Calculated properties

We ran SevenNet-0 (machine-learned potential) on Bi3SbSn4O14 [R-3m] and found that its volume is 13.9 Å^3/atom.

We ran DFT (PBE) on the (11$\bar{2}$0) surface of trigonal Ca$_2$SbCl [No. 156] (4.6 Å thick film) and found that its VBM depth below vacuum is 4.14 eV.

We ran PBE0+D4 on Sr3As2O8 [R-3m] and found that its theoretical largest spacing between adjacent energy levels near the Fermi level is 6.887 eV and its theoretical energy gap between occupied and unoccupied states is 6.887 eV.

We ran DFT (PBE) on scheelite-type PbWO4 [I41/a] and found that its theoretical E$_g$^dir is 3.424 eV. Experiment gives it a band gap of 3.9 eV (scheelite).

We ran PBE+D3(BJ) on monoclinic TiSnS$_4$ [No. 10] and found that its unit cell dimension a is 5.585 Å, its unit-cell parameter b is 3.521 Å, its cell parameter along the c axis is 6.239 Å, its density ρ is 3.991 g/cm3, its mean nearest-neighbour (NN) spacing is 2.467 Å and its β (conventional cell) is 91.22 deg.

When orthorhombic CuAl$_5$ [No. 65] is calculated with DFT-LDA, the average DOS within approximately ±0.2 eV of the Fermi level is 0.366 states/eV per atom.

We ran DFT (PBE) on hexagonal Li3Sb [P63/mmc] and found that its formation enthalpy is -0.64 eV per atom.

We ran r2SCAN+D3(BJ) on a sheet of CdCl2 [R-3m] (2 layers) and found that its effective mass of electrons is 0.42 m_e.

We ran DFT (PBEsol) on the (111) surface of Ni (4.0 Å thick film) and found that its average DOS within approximately ±0.2 eV of the Fermi level is 1.889 states/eV per atom, its spin polarisation in the vicinity of the Fermi level is -81.36 % and its largest single-site spin moment (m$_{max}$) is 0.730 Bohr magnetons.

When C40 TaSi$_2$ [No. 180] is calculated with SevenNet-0 (machine-learned potential), the volume is 14.7 Å^3/atom. In the lab, TaSi2 (P6222) shows a volume of 14.47 Å³/atom (diffraction).

We ran DFT (PBE) on cubic ordered LiI$_{0.75}$Cl$_{0.25}$ [No. 221] (remark: doubtful) and found that its effective mass of electrons is 0.40 m_e.

When the (110) surface of tetragonal Mg$_2$PdZn [No. 123] (6.8 Å thick film) is calculated with DFT (PBEsol), the mean nearest-neighbour (NN) spacing is 2.712 Å, the height difference between the highest and lowest nuclei in the film is 4.691 Å and the minimum distance between any two atoms is 2.614 Å.

We ran r2SCAN meta-GGA on the (110) surface of CsCl-type ZrRu (18.3 Å thick film) and found that its work function Φ is 4.19 eV.

When the (0001) surface of phenacite-type Ge$_3$N$_4$ (4.6 Å thick film) is calculated with HSE06@PBE, the VBM depth below vacuum is 6.91 eV.

We ran vdW-DF-cx on the (110) surface of tetragonal YInN$_2$ [No. 123] (9.6 Å thick film) (remark: doubtful) and found that its average DOS within approximately ±0.2 eV of the Fermi level is 0.062 states/eV per atom.

When the (110) surface of SnSiO4 [C2221] (15.3 Å film) is calculated with DFT (PBEsol), the theoretical E$_g$^dir is 2.799 eV.

We ran DFT (PBEsol) on a (311)-oriented film of AuGe$_2$ (ca. 8 Å thick, outermost germanium exchanged for aluminum) and found that its mean nearest-neighbour (NN) spacing is 2.582 Å, its thickness d from the bottommost to the topmost atom is 5.849 Å and its separation between a replacement atom and the closest atom in the rest of the thin film is 2.583 Å.

When fluorite-type PtGa$_2$ is calculated with r2SCAN meta-GGA, the unit cell dimension a is 5.934 Å. Measurements on PtGa2 (Fm-3m) find a = 5.92 Å (fluorite, 298 K).

We ran PBE+D3(BJ) on a sheet of Pd3P2S8 [P-3m1] (1 layer) and found that its EA is 4.59 eV.

We ran BLYP on the (0001) surface of β-Sn$_3$N$_4$ (6.9 Å thick film) (remark: doubtful: it includes the strain energy of another functional's geometry) and found that its surface energy σ is 1.35 J/m^2.

We ran r2SCAN meta-GGA on the (11$\bar{2}$0) surface of hexagonal VMoN$_2$ [No. 187] (4.2 Å thick film) and found that its work function Φ is 3.93 eV.

When a $\mathrm{Ga_{S}}$[0] center (site 2 of 4) in trigonal In$_3$Ga$_9$Te$_2$SeS$_9$ [No. 157] (24-site supercell) is calculated with DFT-LDA (remark: doubtful: the moment doesn't fit the electron count, so bands are partly filled on this k-mesh), the total spin moment per cell is 0.710 Bohr magnetons and the largest single-site spin moment (m$_{max}$) is 0.111 Bohr magnetons.

When the (001) surface of stranskiite (CuZn$_2$As$_2$O$_8$) (12.6 Å thick film) is calculated with r2SCAN+D3(BJ), the largest single-site spin moment (m$_{max}$) is 0.682 Bohr magnetons.

When the (11$\bar{2}$0) surface of rhombohedral ordered Cd$_{0.5}$Zn$_{0.5}$S$_{0.5}$Se$_{0.5}$ [No. 160] (8.0 Å thick film) is calculated with Stillinger-Weber (force field), the surface energy σ is 0.86 J/m^2.